1. InGa6P5As2 in R3m, uniaxial strain ε = -2.25% along [11-20]: r2SCAN mean atomic volume 21.4 Å3/atom
2. BaScAuTe3 in P21/m: HSE06 computed Eg^dir 0.860 eV
3. ullmannite-type IrBiS: PBEsol lowest zone-center optical phonon frequency (negative if imaginary) 80.98 1/cm, extraordinary minus ordinary refractive index 0.000
4. LiNbRhTl in F-43m: r2SCAN mean atomic volume 16.1 Å3/atom
5. NaInS2 in P3m1: SOGGA mean atomic volume 22.7 Å3/atom; vs measured: NaInS2 (R-3m): volume 20.76 Å³/atom (diffraction)
6. MnRu2Sb in Fm-3m: HSE06 mean atomic volume 14.9 Å3/atom
7. Ga4AlP2As3 in R3m: optB86b-vdW (remark: doubtful: it includes the strain energy of another functional's geometry) enthalpy of formation -0.39 eV per atom
8. Y3C in R-3m: HSE06 (remark: doubtful: it includes the strain energy of another functional's geometry) enthalpy of formation -0.22 eV per atom
9. In3Ga2AlAs6 in C222: r2SCAN lowest zone-center optical phonon frequency (negative if imaginary) 61.67 1/cm, average lattice thermal conductivity at 300 K 17.75 W m-1 K-1, directionally averaged lattice thermal conductivity at 300 K without isotope scattering 17.81 W m-1 K-1
10. rocksalt BaTe in Fm-3m, -1.5% (001) biaxial strain: GLLB-SC computed Eg^dir 3.475 eV
11. BaSrSe2O6 in R-3, uniaxial strain ε = +1.5% along [1-100]: PBEsol total (electronic + ionic) dielectric constant 11.4
12. Ca6Se3TeS2 in C2/m: MACE-MPA-0 (machine-learned potential) isotropic shear modulus μ (Hill approximation) 31.90 GPa, Young's modulus (Voigt–Reuss–Hill average) 78.22 GPa, Γ-point frequency of the computational cell's topmost phonon branch 242.6 1/cm, ΔE_mix vs. R-3m Ca2SeTe and R-3m Ca2SeS 18.87 meV atom⁻¹, polycrystalline Poisson's ratio ν (Hill average) 0.226, polycrystalline longitudinal sound velocity 5.080 km s⁻¹
13. Ba2HfMnO6 in Fm-3m: HSE06 (remark: not the ground state) largest local magnetic moment (spin contribution) 2.761 μ_B
14. Na2InRhCl6 in R3: optB88-vdW magnetic moment 0.20 μB per atom
15. Rb2AgCuTe2 in P-6m2: HSE06 computed band gap Eg 1.29 eV
16. LaNbO4 in I41/a: LDA computed band gap Eg 4.12 eV; vs measured: LaNbO4 (C2/c): optical gap 4.35 eV (from a fit that allows for excitons, at an unstated temperature, by diffuse reflectance, on a powder)
17. ordered Zn0.75Cd0.25S in Pm-3m: LDA average DOS within approximately ±0.4 eV of the Fermi level 0.185 states/eV per atom, Γ-point frequency of the computational cell's topmost phonon branch 324.1 1/cm
18. BeCdSn2As4 in I-4: PET-OMAD-S (machine-learned potential) enthalpy of formation -0.11 eV per atom
19. SnTaNbO6 in Cm: revTPSS (remark: doubtful: it includes the strain energy of another functional's geometry) enthalpy of formation -2.28 eV per atom
20. Na2LaBiS4 in P2/m: MS2 hole effective mass (harmonic mean over directions) 0.575 m_0
21. CsKS in P4/nmm: PBEsol B0 18 GPa
22. Ti3Te in Pm-3n: HSE06 average DOS within approximately ±0.2 eV of the Fermi level 1.019 states/eV per atom
23. Sr2Rh3Al in R-3m: PET-OMat-S (machine-learned potential) isotropic shear modulus μ (Hill approximation) 35.00 GPa, Young's modulus (Voigt–Reuss–Hill average) 92.88 GPa, stiffness matrix element C11 145.2 GPa, stiffness matrix element C12 61.45 GPa, stiffness matrix element C13 57.80 GPa, stiffness matrix element C33 160.3 GPa
24. SrLaZnIn in F-43m: MACE-MPA-0 (machine-learned potential) B0 37 GPa